Computed values

formula  symmetry  theory  volume of the MLFF-optimized structure without DFT optimization [Å³ per atom]  formation energy from a machine-learning potential on its own relaxed structure without DFT relaxation [eV atom⁻¹]  ΔE_MLIP vs. competing phases (MLIP-relaxed, not DFT-relaxed) [meV atom⁻¹]  expt.
CoLa₃O₆  R3̄  a learned potential, on a structure that the potential relaxed and DFT didn't  13.88  -3.013  155  -
Mg₂NiRu₃Sb₂  P4̄m2  a learned potential, on a structure that the potential relaxed and DFT didn't  14.94  -0.253  57  -
B₂Ni₄Ti  P4₂/mnm  a learned potential, on a structure that the potential relaxed and DFT didn't  9.83  -0.369  148  -
KSbTe₂  Cc  a learned potential, on a structure that the potential relaxed and DFT didn't  39.66  -0.522  52  -
Al₂Br₅TeTl  Pm  a learned potential, on a structure that the potential relaxed and DFT didn't  33.86  -1.095  32  -
La₄O₉S₃Ti₃  P4/nmm  a learned potential, on a structure that the potential relaxed and DFT didn't  15.63  -3.273  30  -
BiNa₃O₈OsV  P1  a learned potential, on a structure that the potential relaxed and DFT didn't  13.74  -1.713  81  -
BNiZr  Pnma  a learned potential, on a structure that the potential relaxed and DFT didn't  12.18  -0.588  181  -
VCo5Pt2  Amm2  a learned potential, on a structure that the potential relaxed and DFT didn't  12.10  -0.208  17  -
CuF₆In  P4₂nm  a learned potential, on a structure that the potential relaxed and DFT didn't  12.84  -2.029  29  -
TlCu2C3N3  Cm  a learned potential, on a structure that the potential relaxed and DFT didn't  17.61  0.358  372  -
AsMnY  P6̄2m  a learned potential, on a structure that the potential relaxed and DFT didn't  18.87  -0.913  271  -
CoTa₂O₆ (cobalt tantalate)  Pbcn  a learned potential, on a structure that the potential relaxed and DFT didn't  12.03  -2.686  51  CoTa2O6 (P42/mnm): volume 11.43 Å³/atom (diffraction)
CoLaMnSi₂  P4/nmm  a learned potential, on a structure that the potential relaxed and DFT didn't  16.97  -0.566  66  -
CoLi₂Si₂  R3̄m  a learned potential, on a structure that the potential relaxed and DFT didn't  11.49  -0.318  63  -
F₆NaRbZr  F4̄3m  a learned potential, on a structure that the potential relaxed and DFT didn't  17.43  -3.609  25  -
CeLa₂O₅  R3̄m  a learned potential, on a structure that the potential relaxed and DFT didn't  15.00  -3.766  9  -
BeMgP  P6̄2m  a learned potential, on a structure that the potential relaxed and DFT didn't  13.76  -0.146  444  -
CuFe₂O₄ (copper ferrite)  Imma  a learned potential, on a structure that the potential relaxed and DFT didn't  10.37  -1.430  40  CuFe2O4 (phase not stated): formation enthalpy -230.69 kcal/mol, or -1.4291 eV/atom (single crystal, 298 K)
KO₆Ti₂V  P6₃/mcm  a learned potential, on a structure that the potential relaxed and DFT didn't  14.53  -2.888  64  -
Au₃Er₁₁  P2₁/m  a learned potential, on a structure that the potential relaxed and DFT didn't  26.39  -0.355  46  -
Fe₂O₄Sr  Cm  a learned potential, on a structure that the potential relaxed and DFT didn't  14.37  -2.158  50  Fe2O4Sr (P21/c): volume 14.32 Å³/atom (diffraction)
CuHgS₄  P2/m  a learned potential, on a structure that the potential relaxed and DFT didn't  18.77  -0.075  93  -
As₈Sc₇  Fm3̄m  a learned potential, on a structure that the potential relaxed and DFT didn't  21.15  -1.228  197  -